Q: What does vdW-DF-cx give for Nb?
A: The elastic constant C33 is 261 GPa, the elastic constant C44 is 15.1 GPa and the elastic constant C66 is 15.1 GPa.
When it is measured, the C44 is 28.5 GPa (300 K).

Q: What does r2SCAN+D3 give for tetragonal MoVO5 [P4/n] (remark: D3 may have made this false)?
A: The lattice parameter a is 6.549 Å and the c-axis length is 4.219 Å.
Experiment gives it a = 6.608, c = 4.265 Å.

Q: What does r2SCAN0 give for chalcopyrite CuTlSe2?
A: The formation enthalpy is -0.40 eV per atom.
Experiment gives it a formation enthalpy of -97.91 kJ/mol (298 K, EMF).

Q: What does BEEF-vdW give for monoclinic EuPO4 [P21/c]?
A: The lattice parameter a is 6.505 Å, the b lattice parameter is 7.063 Å, the c-axis length is 8.227 Å and the crystallographic angle β is 126.10 degrees.
Measurements on EuPO4 (P21/c) find b = 6.862 Å (diffraction, on the paper's own axes).

Task: estimate the r2SCANh result for monoclinic Hg3Bi2S2Cl8 [C2/m].
Answer: calculated band-gap energy 3.98 eV
In experiments on it, the optical gap is 3.26 eV (at an unstated temperature, by optical measurement).

Q: What does revPBE give for fcc Sr?
A: The lattice parameter a is 6.126 Å.
When Sr (Fm-3m) is measured, a = 6.084 Å (ccp, 298 K).

Q: What does HSE06 hybrid DFT give for beta-Ga2Se3 [Cc] (on the r2SCAN structure)?
A: The calculated smallest direct gap is 2.11 eV.
In the lab, it shows a band gap of 1.98 eV (β, 300 K, electrical).

Q: What does HSE06+D3 give for Mg3Al2Si3O12 [Ia-3d]?
A: The lattice parameter a is 11.353 Å.
Experiment gives Mg3Al2Si3O12 (Ia-3d) a = 11.459 Å (pyrope, synthetic end member).

Q: What does DFT (PBE) give for stephanite (Ag5SbS4)?
A: The lattice parameter a is 7.736 Å, the b lattice parameter is 12.530 Å and the c-axis length is 9.206 Å.
As measured, it has a = 7.873, b = 12.467, c = 8.583 Å (diffraction, on the paper's own axes).

Q: What does r2SCAN0 give for bcc Cr (remark: in its own antiferromagnetic order)?
A: The net magnetization is 0.00 μ_B/atom.

Q: What does HSE06+D3 give for monoclinic SnGa4S7 [Pc]?
A: The calculated smallest direct gap is 3.64 eV.
When SnGa4S7 (Pc) is measured, the band gap is 3.1 eV.

Q: What does BLYP give for monoclinic Cu3Ba2NaS5 [C2/m]?
A: The calculated smallest direct gap is 0.77 eV.

Task: estimate the HSE06, corrected for spin-orbit coupling result for half-Heusler NiYSb.
Answer: calculated smallest direct gap 1.32 eV

Task: estimate the HSE06+D3 result for RbY(TeO3)2 [Pnma].
Answer: calculated band-gap energy 4.13 eV

Task: estimate the B3LYP result for tetragonal MoSi2.
Answer: bulk modulus B 198 GPa
As measured, it has a bulk modulus of 210 GPa.

Task: estimate the BLYP result for malayaite (SnCaSiO5).
Answer: lattice parameter a 6.884 Å, b lattice parameter 9.042 Å, c-axis length 7.342 Å and crystallographic angle β 113.93 degrees
Experiment gives SnCaSiO5 (C2/c) a = 6.668 Å (X-ray diffraction, on the paper's own axes).

Q: What does BLYP give for orthorhombic V4KO10 [Cmcm] (remark: it relaxed far from the starting structure; in its own antiferromagnetic order)?
A: The net magnetization is 0.00 μ_B/atom.

Task: estimate the OFR2 result for alpha-CeC2.
Answer: lattice parameter a 3.732 Å and c-axis length 6.274 Å
Experimentally, it has a = 3.878, c = 6.488 Å.

Q: What does HSE06 hybrid DFT give for cubic Cr3Si [Pm-3n]?
A: The volume per atom is 14.6 Å3/atom.
Experiment gives it a volume of 11.81 Å³/atom (diffraction).

Task: estimate the PBE+D3 result for monoclinic Rb2CO3 [P21/c].
Answer: volume per atom 18.2 Å3/atom
In experiments on it, the volume is 17.97 Å³/atom (diffraction).

Q: What does r2SCANh give for body-centered orthorhombic BeH2?
A: The lattice parameter a is 4.102 Å, the b lattice parameter is 8.948 Å and the c-axis length is 7.631 Å.
Measurements on it find a = 4.16, b = 9.082, c = 7.707 Å (diffraction, on the paper's own axes).

Task: estimate the vdW-DF3-opt2 result for orthorhombic CrCl2 [Pnnm] (remark: in its own antiferromagnetic order).
Answer: net magnetization 0.00 μ_B/atom

Task: estimate the B3LYP result for YAB (YAl3B4O12) [R32].
Answer: bulk modulus B 196 GPa

Q: What does vdW-DF2 give for AuCu3-type Pd3Y?
A: The lattice parameter a is 4.255 Å.
When it is measured, a = 4.073 Å (diffraction).